Compound, Symmetry, Case, Functional, Result, measured
ordered Sn₀.₅Si₀.₅O₂, C2, -1.2% biaxial strain parallel to (010), PBE, largest Si–ligand distance in the first coordination shell 1.633 Å; strain along the (010) plane normal 0.558 %, -
MgCrPBr, Pmm2, applied [010]–[001] shear of +1.5%, PET-OMat-S (machine-learned potential), energy difference ΔE with respect to the unstrained lattice 0.240 meV atom⁻¹; shear stress 0.198 GPa, -
rubidium fluoride, Fm3̄m, "ε_[110] = -1%, uniaxial", LDA, V/N 20.4 Å³/atom, unstrained RbF (Fm-3m): volume = 22.43 Å³/atom (diffraction)
MgZnCl4, P-4m2, +1% uniaxial strain along [110], LDA, V/N 22.0 Å³/atom, -